First-principles data

Within hybrid DFT (HSE06), tetragonal NbRhPtCu (space group I-4m2) is found to have a D(E) averaged from about 0.2 eV below to about 0.2 eV above E_F of 0.341 states/eV per atom and an average band velocity magnitude at E_F of 6.941 10⁵ m/s. TaP (space group Cmcm) was studied in r2SCAN+SOC, where its D(E) averaged from about 0.2 eV below to about 0.2 eV above E_F equals 0.394 states/eV per atom and its average band velocity magnitude at E_F equals 5.345 10⁵ m/s. orthorhombic Ag2GeS3 (space group Cmc2_1) was studied in DFT (r2SCAN), where its cell volume per atom equals 22.4 Å³/atom. In the lab, it shows a volume of 22.06 Å³/atom (diffraction). Within DFT (r2SCAN), tetragonal NbNi (space group P4/mmm) is found to have a phonon-limited basal-plane resistivity at 300 K of 15.96 μΩ·cm, a 300 K lattice-scattering resistivity along c of 13.86 μΩ·cm, an electron-phonon mass enhancement parameter λ of 0.609 and an electron mean free path at 300 K of 4.525 nm. In the lab, NbNi (amorphous) shows a resistivity of 195 μΩ cm (metallic glass). Within WC, trigonal Pt3Si2 (space group P-3m1) is found to have a computed energy band gap of 0.00 eV. L12 Fe3Pt ((111) biaxial strain, ε = -3%) was studied in hybrid DFT (HSE06) (remark: doubtful: the cells may be in different spin or electronic states, so their differences needn't come from the stated change; without LO-TO splitting), where its highest Γ-point phonon frequency equals 296 cm-1. tetragonal NaAgCdSnO4 (space group I-4) was studied in SevenNet-l3i5 (machine-learned potential), where its lowest optical phonon frequency at Γ (imaginary shown as negative) equals 44.61 cm-1. Within hybrid DFT (HSE06), Cu2InAuSn2 (space group P-4m2) is found to have a bulk modulus B of 76 GPa. cubic BaLaSn2O6 (space group Fm-3m) was studied in SevenNet-l3i5 (machine-learned potential), where its formation enthalpy equals -2.16 eV atom⁻¹. Sn2GeSi (space group P3m1) was studied in hybrid DFT (HSE06), where its cell volume per atom equals 27.9 Å³/atom. Pb3SnS2Se2 (space group Cmmm) was studied in PET-MAD-S 1.6 (machine-learned potential), where its bulk modulus B equals 52 GPa. Within HSEsol, orthorhombic Sc3AsS2 (space group Immm) is found to have a lowest optical phonon frequency at Γ (imaginary shown as negative) of 126.2 cm-1. monoclinic ordered Pd5Zn0.5Hg0.5 (space group C2/m) was studied in HISS, where its computed energy band gap equals 0.00 eV. CaInGeH (space group P3m1) was studied in hybrid DFT (HSE06), where its computed energy band gap equals 0.86 eV. tetragonal TiPd2 (space group I4/mmm) (uniaxially strained by +3% along [100], zero transverse strain) was studied in EAM (force field), where its lowest optical phonon frequency at Γ (imaginary shown as negative) equals 147.1 cm-1. Y4C3 (space group I-43d) was studied in SCAN, where its computed energy band gap equals 0.77 eV. Within AM05, trigonal Cu3O (space group P-31m) is found to have a D(E) averaged from about 0.2 eV below to about 0.2 eV above E_F of 0.236 states/eV per atom. Within rMGGAC, rhombohedral Cs2K2ZnBiP (space group R3m) is found to have a CBM effective mass of 0.30 m_e. tetragonal PdNi2Ga (space group P4/mmm) ((110) in-plane biaxial strain of +1.6%, no out-of-plane cell relaxation) was studied in hybrid DFT (HSE06) (remark: doubtful: it relaxed to a cell whose proportions differ from the given one's by over 8%), where its lowest optical phonon frequency at Γ (imaginary shown as negative) equals 100.7 cm-1. tetragonal Pb3Sn2SeTe4 (space group I4mm) (uniaxially strained by +2.4% along [100], zero transverse strain) was studied in MS-B86bl, where its computed minimum direct band gap equals 0.435 eV. Within WC, Au3Cu (space group Pm-3m) (+2.4% shear strain between [110] and [001]) is found to have a computed energy band gap of 0.00 eV. When unstrained Au3Cu (ordered L1_2, Pm-3m) is measured, the band gap is 0 eV (metallic, no gap). rhombohedral Y2Te3 (space group R-3c) was studied in hybrid DFT (HSE06) (remark: doubtful: it includes the strain energy of another functional's geometry), where its formation enthalpy equals -1.66 eV atom⁻¹. monoclinic CaO2 (space group C2/c) ((001) biaxial strain, ε = -3%) was studied in DFT (r2SCAN), where its cell volume per atom equals 11.9 Å³/atom. tetragonal BaRu2BP (space group I4mm) was studied in r2SCAN+D3(BJ)-ATM, where its cell volume per atom equals 18.6 Å³/atom. Within LDA (VWN), tetragonal CsLi2Br3 (space group P-4m2) is found to have a computed energy band gap of 4.22 eV. Within HISS, rhombohedral MgHfP2 (space group R-3m) is found to have a cell volume per atom of 18.7 Å³/atom. Within DFT (r2SCAN), monoclinic BaSr4N2O2 (space group C2/m) is found to have a CBM effective mass of 0.35 m_e. Within AM05, Mg2CuAlSe4 (space group I-42m) (-1.5% biaxial strain in the (100) plane) is found to have a computed minimum direct band gap of 1.466 eV. trigonal InGa2N2As (space group P3m1) (P = 15 GPa) was studied in hybrid DFT (HSE06), where its cell volume per atom equals 14.6 Å³/atom. Within CHGNet 0.3.0 (machine-learned potential), AuCd (space group P4/mmm) (remark: doubtful: it relaxed to a cell whose proportions differ from the given one's by over 8%) is found to have a cell volume per atom of 19.7 Å³/atom. In experiments on AuCd (Pm-3m), the volume is 18.30 Å³/atom (diffraction). Within PET-MAD-S 1.6 (machine-learned potential), monoclinic CdP4 (space group P2_1/c) is found to have a cell volume per atom of 20.7 Å³/atom. As measured, it has a volume of 20.67 Å³/atom (diffraction). Within MACE-MPA-0 (machine-learned potential), tetragonal Ga2SbS4 (space group I4/m) is found to have a lowest optical phonon frequency at Γ (imaginary shown as negative) of -33.70 cm-1.